With PET-OMAD-S (machine-learned potential), we obtain for BeZnGe₂N₄ (Ama2) a formation enthalpy of -0.5 eV per atom. Calculations on rubidium chromium iodide (RbCrI₃) (C2/m) (collinear AFM, moments changing sign from one (001) plane to the next) with WC yield a net spin moment of 0.0 μB/atom. Calculations on Pt7Ni2 (P-31m) (spins ferromagnetic) with DFT-PBEsol yield a computed electronic band gap of 0.0 eV. Calculations on Pd₅AuCd₂ intermetallic (I4/mmm) with DFT-HSE06 (remark: doubtful: it includes the strain energy of another functional's geometry) yield a formation enthalpy of -0.4 eV per atom. Calculations on Ti₄Ag₃Au₅ intermetallic (I4mm) (I4mm chemical order, 40% hetero-pairs) with DFT-r2SCAN yield a cell volume per atom of 17 Å³ per atom. With HISS, we obtain for infinite-layer SrCuO₂ (P4/mmm) (-1.5% uniaxial strain parallel to [001]) a cell volume per atom of 13 Å³ per atom. With DFT-r2SCAN, we obtain for CrIr₂Ni₉ intermetallic (P4/mmm) (with the lattice vectors of CrFe₂Ni₉) a polycrystalline transverse sound velocity of 3.122 km s⁻¹ and a θD from the mean sound velocity of 468.3 K. Calculations on In₃Ga₂BP₆ (P3m1) with PET-OMAD-S (machine-learned potential) yield a bulk modulus B0 of 74 GPa. Calculations on Ba2PtCu (P21/m) with DFT-PBEsol yield a cell volume per atom of 29 Å³ per atom. With DFT-PBEsol, we obtain for rubidium rhodium sulfide (RbRhS₂) (R3̄m) (remark: doubtful) a direction-averaged optical dielectric constant of 10.48 and a zero-frequency electronic refractive index (directional average) of 3.237. With OFR2, we obtain for spinel CdGa₂O₄ (pressure: 4 GPa) a computed Eg^dir of 1.995 eV. In the lab, CdGa2O4 (Fd-3m) at ambient pressure shows a band gap of 3.5 eV (powder, diffuse reflectance). With DFT-PBEsol, we obtain for LaNiIn (P-62m) a cell volume per atom of 22 Å³ per atom.